First-principles data

In the lab, PrPO4 (P21/c) shows a volume of 12.30 Å³/atom (diffraction).
Q: What does r²SCAN give for PrPO4 [P21/c]?
A: The average volume per atom is 12.5 A^3/atom.

Task: estimate the r²SCAN result for SrCa2CuF8 [P-1].
Answer: average volume per atom 13.9 A^3/atom

Q: What does r²SCAN+rVV10 give for Al1 Ga1 Te2 [P-6m2]?
A: The average volume per atom is 30.8 A^3/atom.

When B1 Be2 F1 O3 (R-3c) is measured, the volume is 10.16 Å³/atom (153 K, diffraction).
Q: What does r²SCAN give for B1 Be2 F1 O3 [R-3c]?
A: The average volume per atom is 10.1 A^3/atom.

Q: What does r²SCAN give for Hf2 Si1 [I4/mcm]?
A: The average volume per atom is 18.5 A^3/atom.

Experimentally, KFeF4 (Pmn21) has a volume of 15.11 Å³/atom (diffraction).
Task: estimate the r²SCAN+U result for KFeF4 [Cmcm].
Answer: average volume per atom 15.3 A^3/atom

Experiment gives SnF2 (P212121) a volume of 18.11 Å³/atom (diffraction).
Q: What does r²SCAN give for beta-SnF2?
A: The average volume per atom is 18.3 A^3/atom.

Task: estimate the r²SCAN result for Al2Sn2S5 [Pna21].
Answer: average volume per atom 24.2 A^3/atom